Simulation summary

| Compound | Symmetry | Method | Remark | Result | measured |
|---|---|---|---|---|---|
| Zn(NO3)2·2H2O | P21/c | r²SCAN+rVV10 | - | mean atomic volume 9.2 Å³ per atom | volume = 9.81 Å³/atom (diffraction) |
| Li3NiH6 | R-3m | r²SCAN | - | calculated density 1.79 g/cm³; energy relative to competing phases 75 meV per atom; cohesive energy (E_coh) 2.60 eV atom⁻¹; N(EF) 0.17 per eV per atom | - |
| ordered CsIn0.5Ga0.5F3 | Fm-3m | r²SCAN+rVV10 | - | calculated E_gap 4.12 eV | - |
| PtCeSi | I41md | GGA-PBE | - | maximum magnetic moment on an individual atom 0.43 μB; μ0M 0.09 T; Fermi-level spin polarization magnitude 35 %; E(lowest non-FM order) − E(FM) 2 meV per magnetic atom | - |
| PaRbF6 | P-31c | HSE | - | calculated smallest direct gap 6.91 eV | - |
| Cr2F5 | Fmmm | GGA-PBE | - | net spin moment 0.00 μB per atom | - |
| Co2SrO6 | P-31m | r²SCAN | - | maximum magnetic moment on an individual atom 1.08 μB; μ0M 0.43 T; Fermi-level spin polarization magnitude 100 %; E(lowest non-FM order) − E(FM) 4 meV per magnetic atom | - |
| ScFeMnO4 | Imma | r²SCAN | - | calculated smallest direct gap 0.81 eV | - |
| Al3AgSc2 | P63/mmc | r²SCAN | - | formation energy per atom -0.47 eV atom⁻¹ | - |
| TlScSe2 | R-3m | HSE | - | formation energy per atom -1.42 eV atom⁻¹ | - |
| CaSiP2 | I-42d | r²SCANh | - | calculated smallest direct gap 2.33 eV; calculated density 2.50 g/cm³ | - |
| Rh2SrAs2 | I4/mmm | r²SCAN | - | mean atomic volume 19.9 Å³ per atom | - |
| AgSmSb2 | P4/nmm | GGA-PBEsol | 4f moments left out | net spin moment 0.00 μB per atom | - |
| CoCrF6 | P-1 | r²SCAN+U | - | maximum magnetic moment on an individual atom 3.14 μB; μ0M 0.13 T; E(lowest non-FM order) − E(FM) -72 meV per magnetic atom | - |
| FeVScSi2 | C2/m | r²SCAN | - | calculated density 4.69 g/cm³; energy relative to competing phases 159 meV per atom; cohesive energy (E_coh) 5.04 eV atom⁻¹; N(EF) 0.57 per eV per atom | - |
| Li5CuAs2 | Pmmn | r²SCAN+rVV10 | - | mean atomic volume 15.2 Å³ per atom | - |